Simulation summary

perovskite SrTaNO2 | PBEsol | mh* (harmonic average over directions) 0.371 mₑ
AgScSe2 [I41/amd], -1% uniaxial strain along [110] | MACE-MPA-0 (machine-learned potential) | energy relative to the unstrained structure 0.351 meV atom⁻¹ | σ (uniaxial, tension positive) -0.489 GPa
HfMoN2 [P3m1] | MACE-MPA-0 (machine-learned potential) | shear modulus (VRH average) 120.2 GPa | Young's modulus (Voigt–Reuss–Hill average) 314.5 GPa | elastic stiffness coefficient c11 396.4 GPa | elastic stiffness coefficient c12 163.2 GPa | elastic stiffness coefficient c13 214.3 GPa | elastic stiffness coefficient c33 528.3 GPa
Ti6BSi2 [P-62m] | PBE | N(E) within ~0.2 eV of EF 0.662 states/eV per atom
MgNiCr4O8 [F-43m], +1.2% equibiaxial strain in (111) | PBEsol (remark: doubtful) | N(E) within ~0.4 eV of EF 0.606 states/eV per atom | spin polarisation in the vicinity of the Fermi level 21.13 % | energy relative to the unstrained structure 7.098 meV atom⁻¹
NiZn [R-3m], started as C2/m | MACE-MPA-0 (machine-learned potential) | cell volume per atom 12.2 A^3/atom [measured: NiZn (Pm-3m): volume = 12.30 Å³/atom (diffraction)]
MgVAsO6 [Cm] | r²SCAN | d_min(As–first shell) 1.651 Å | maximum distance from As to its first-shell neighbors 1.868 Å
Hg3Sb [Pmmm], at 8 GPa | PBEsol (remark: doubtful: the cells may differ in a second way, such as a distortion that only some of them made, so their differences needn't come from the stated change) | a-axis length 3.162 Å | cell length b 5.249 Å | lattice constant c 5.249 Å | mean nearest-neighbour (NN) spacing 3.064 Å | d_min(Sb–first shell) 3.064 Å | maximum distance from Sb to its first-shell neighbors 3.162 Å
Si5GeN8 [Pm], -3% equibiaxial strain in (001) | PBE | cell volume per atom 10.5 A^3/atom
Cu2Ga2HfSnO8 [Imm2], in the unit cell of Cu2In2HfSnO8 | PBEsol | N(E) within ~0.4 eV of EF 0.319 states/eV per atom | spin polarisation in the vicinity of the Fermi level -33.03 % | largest local magnetic moment (spin contribution) 0.182 μB
Cu2InGaO4 [C2/m] | PBEsol | lowest zone-center optical phonon frequency (negative if imaginary) 94.88 cm⁻¹
Cs2PbSnI6 [P4/m], -1.2% equibiaxial strain in (001) | PBEsol | electron effective mass m* 0.13 mₑ